Simulation summary

WC run on Ag3Ge (Pm-3m, cubic) finished: heat of formation = 0.08 eV per atom
PET-OMAD-S (machine-learned potential) run on Zr2TiNi (P4/mmm, tetragonal) finished: frequency of the lowest Γ-point optical mode (negative values denote imaginary frequencies) = 112.7 cm⁻¹
DFT (PBEsol) run on BaPbSe2 (R-3m, rhombohedral) (remark: without LO-TO splitting) finished: highest-frequency Γ mode without LO–TO splitting = 141 cm⁻¹
DFT-LDA run on MoSi (Pm-3m, cubic) finished: atomic volume = 13.6 Å3/atom
r2SCANh run on KAgTe (P6_3/mmc, hexagonal) finished: calculated electronic band gap = 1.37 eV
hybrid DFT (HSE06) run on CaScCu2Pb2 (P-3m1), +1.5% biaxial strain in the (0001) plane, other dimensions held finished: density of states N(E) averaged over approximately EF ± 0.2 eV = 0.340 states/eV per atom, average in-plane normal stress (+ tensile, − compressive) = 2.419 GPa
PET-OMAD-S (machine-learned potential) run on AgInGa4S4Se4 (P-42m, tetragonal), +1.5% shear strain between [110] and [001] (remark: without LO-TO splitting) finished: highest-frequency Γ mode without LO–TO splitting = 328 cm⁻¹
optB88-vdW run on Ta3ZrW2 (P4/mmm, tetragonal) finished: calculated electronic band gap = 0.00 eV
DFT-LDA run on CrSnO2 (P6_3/mmc, hexagonal) finished: heat of formation = -1.75 eV per atom
DFT-LDA run on V3Zn (P4/mmm, tetragonal) finished: atomic volume = 12.7 Å3/atom
PET-MAD-S 1.6 (machine-learned potential) run on MgCuAgHfTe4 (I-4, tetragonal) finished: G_Hill = 9.86 GPa, aggregate Young's modulus Y (VRH) = 27.58 GPa, highest Γ-point phonon frequency of the simulation cell = 238.4 cm⁻¹, enthalpy of mixing ΔH_mix from the I-42m end members MgCu2HfTe4 and MgAg2HfTe4 = -2.621 meV per atom, isotropic Poisson ratio (VRH) = 0.398, longitudinal sound speed in the polycrystalline material = 3.167 km s⁻¹
PET-OMat-S (machine-learned potential) run on MgMn2Se2Te (Imm2, orthorhombic) (remark: not the ground state; without LO-TO splitting) finished: highest-frequency Γ mode without LO–TO splitting = 258 cm⁻¹
PET-OMat-S (machine-learned potential) run on Li2AlInSeS3 (P1, triclinic) finished: heat of formation = -1.09 eV per atom
r2SCAN+rVV10+SOC run on PbTiF6 (Fm-3m, cubic) finished: conduction-band effective mass = 3.39 mₑ
DFT (r2SCAN) run on BaSr2Tl3S3Cl3 (Cm, monoclinic), +2% biaxial strain in the (001) plane finished: frequency of the lowest Γ-point optical mode (negative values denote imaginary frequencies) = 39.45 cm⁻¹, average high-frequency dielectric constant = 4.113, static refractive index n(0) averaged over directions = 2.028
HSE06+D3(BJ) run on 1T-HfS2 (P-3m1, trigonal), at 3 GPa finished: calculated electronic band gap = 1.46 eV; vs experiment: HfS2 (1T octahedral layered, P-3m1) at ambient pressure: band gap 1.96 eV
DFT (r2SCAN) run on CdHgSTe (Pmm2, orthorhombic), +1.6% biaxial strain in the (001) plane, other dimensions held finished: frequency of the lowest Γ-point optical mode (negative values denote imaginary frequencies) = 10.80 cm⁻¹
PET-OMat-S+D3(BJ) (machine-learned potential) run on RbHgScF6 (P312, trigonal), +1.2% uniaxial strain along [11-20] finished: atomic volume = 19.3 Å3/atom
hybrid DFT (HSE06) run on PbTl2Se2O8 (R-3m, rhombohedral) finished: calculated electronic band gap = 4.96 eV
WC run on Mg2SnGeO6 (C2/m) (remark: doubtful: it includes the strain energy of another functional's geometry) finished: heat of formation = -2.04 eV per atom
MACE-MPA-0 (machine-learned potential) run on AgNi5 (Pmmm, orthorhombic) (remark: without LO-TO splitting) finished: highest-frequency Γ mode without LO–TO splitting = 253 cm⁻¹
LAK run on NiAs-type IrSn (P63/mmc) finished: density of states N(E) averaged over approximately EF ± 0.2 eV = 0.381 states/eV per atom, average vF = 8.324 10⁵ m/s
rVV10 run on NbWSe4 (P2/m, monoclinic) finished: density of states N(E) averaged over approximately EF ± 0.2 eV = 0.523 states/eV per atom, G_Hill = 25.09 GPa, aggregate Young's modulus Y (VRH) = 63.30 GPa, isotropic Poisson ratio (VRH) = 0.261
BEEF-vdW run on wurtzite CdSe (P6_3mc, hexagonal), -0.5% biaxial strain in the (10-10) plane finished: strain energy = 0.404 meV per atom, average in-plane normal stress (+ tensile, − compressive) = -0.299 GPa